Computed values

| crystal | symmetry | case | method | remark | average volume per atom [Å^3/atom] | expt. |
|---|---|---|---|---|---|---|
| ordered Hf0.5Zr0.5 | P-6m2 | -1.5% equibiaxial strain in (0001) | r²SCAN | - | 22 | - |
| Pb2HfSnO6 | P4/mmm | at 15 GPa | GGA-PBEsol | - | 13 | - |
| rock-salt FLi | - | - | GGA-PBEsol | - | 8 | volume = 8.17 Å³/atom (diffraction) |
| KCdSb (potassium cadmium antimonide) | P4/nmm | -3% equibiaxial strain in (001) | r²SCAN | - | 31 | - |
| rhombohedral AlLaO3 | R-3c | - | GGA-PBE | - | 11 | volume = 11.05 Å³/atom (diffraction) |
| Li2SnF6 (lithium tin fluoride) | P-31m | +0.5% [11-20] uniaxial strain | PW91 | - | 12 | - |
| ordered NiGe0.25Si0.75 | R3 | - | r²SCAN | - | 12 | - |
| intermetallic Li3La | Pm-3m | - | r²SCAN | doubtful | 28 | - |